DFT results

orthorhombic barium calcium titanium oxide BaCaTi2O6 in Pmm2 was studied in MACE-MPA-0 (machine-learned potential), where its formation enthalpy equals -3.24 eV per atom. WReS2Se2 in P3m1 was studied in TPSS (remark: doubtful: it includes the strain energy of another functional's geometry), where its formation enthalpy equals -0.39 eV per atom. Within DFT-PBEsol, lonsdaleite (C) ((0001) plane strained biaxially by +2%, remaining dimensions unchanged) is found to have a CBM effective mass of 0.38 m_e. In experiments on unstrained C (diamond, Fd-3m), the electron mass is 0.386 m_e (single crystal, conductivity, time-resolved cyclotron resonance). monoclinic mercury gallium sulfide HgGa2S4 in C2 was studied in DFT-PBEsol (remark: doubtful), where its avg. NN distance rNN equals 2.322 Å. Ni in Fm-3m was studied in DFT-PBE, where its c12 equals 156.8 GPa, its c44 equals 128.1 GPa and its maximum atom-resolved spin moment equals 0.675 μ_B. As measured, it has a C12 of 147.3 GPa (cubic, single crystal, 298 K), a C44 of 125 GPa (fcc) and an ordered moment of 0.62 μB (for Ni, neutron scattering). trigonal GeSi3 in P3m1 (+1.5% biaxial strain parallel to (0001)) was studied in Tersoff (force field) (remark: without LO-TO splitting), where its highest Γ-point phonon frequency equals 503 1/cm. Measurements on Si0.75Ge0.25 (diamond-type random alloy, Fd-3m) find a highest zone-centre phonon of 502 cm⁻¹ (film, 300 K, Raman scattering). Within HSE06@PBE, trigonal Sn2S3Se in P3m1 (+2% biaxial strain parallel to (0001)) is found to have a computed minimum direct band gap of 1.431 eV. monoclinic indium copper oxide In3Cu5O4 in C2/m was studied in revTPSS (remark: doubtful: it includes the strain energy of another functional's geometry), where its formation enthalpy equals -0.29 eV per atom. rhombohedral Hg5Se2Te3 in R-3m (fixed Cd5Se2Te3 cell) was studied in DFT-PBE (remark: doubtful), where its mean density of states in a window of roughly ±0.2 eV centred on EF equals 0.525 states/eV per atom. Within DFT-PBE, VWO5 in I4mm is found to have a mean density of states in a window of roughly ±0.2 eV centred on EF of 0.333 states/eV per atom. PtZnO2 in P4/nmm (-1.5% biaxial strain in the (001) plane) was studied in rev-vdW-DF2 (remark: doubtful), where its hole effective mass (harmonic mean over directions) equals 0.373 m_e. Within DFT (LDA), tetragonal AsF5 in I4/m (+1.6% biaxial strain parallel to (001)) is found to have an average volume per atom of 12.2 A^3/atom. As measured, unstrained AsF5 (P63/mmc) has a volume of 15.42 Å³/atom (diffraction).